DFT results

N₄NbW₂Zr (Pmm2) by DFT-PBEsol → lattice constant a 2.943 Å, lattice constant b 5.572 Å, lattice constant c 5.099 Å
Ru (Fm3̄m), (111) slab, thickness t = 8.7 Å by revPBE → density of states within about 0.2 eV of the Fermi level 1.620 states/eV per atom
stishovite (SiO2) (P42/mnm), P substituting for O, 1 in 16 by DFT (r2SCAN) (remark: doubtful) → substitution energy 10.27 eV
IrPtSi₂, (100) slab, about 7 Å thick, orientation given in the ordered crystal's axes, with ruthenium in place of the outermost iridium by DFT (r2SCAN) → work function 4.82 eV
AlBi₂O₆Sc (R3) by DFT-PBEsol → formation energy -2.29 eV/atom
Ta2O2F3 (C2/c), Nb substituting for Ta, 1 in 8 by DFT-PBE → substitution energy -0.35 eV
cubic perovskite Br₃CdCs (Pm3̄m) by DFT (r2SCAN) → volume 34.1 Å³/atom; vs experiment: volume = 30.28 Å³/atom (diffraction)
O3-NaO₂Ti by DFT-PBE → lattice constant a 2.995 Å, lattice constant c 16.67 Å, density 3.955 g/cm³, mean distance to the nearest neighbour 2.153 Å, shortest distance between two atoms 2.080 Å; vs experiment: a = 3.037, c = 16.26 Å (powder XRD)
STaTe₃W (Pm) by MACE-MPA-0 (machine-learned potential) → volume 26.6 Å³/atom
Fe₃Ni₂ (R3̄m) by MACE-MPA-0 (machine-learned potential) → volume 11.7 Å³/atom
CHf₄N₃ (Pm3̄m), neutral hafnium vacancy (VHf) (next to 2 C and 4 N), supercell of 32 atoms by DFT-PBEsol → density of states within about 0.4 eV of the Fermi level 0.220 states/eV per atom
GeO₈Si₃ (Cmmm) by HSE06@PBE → computed widest gap near the Fermi level 5.556 eV, computed gap between filled and empty levels 5.556 eV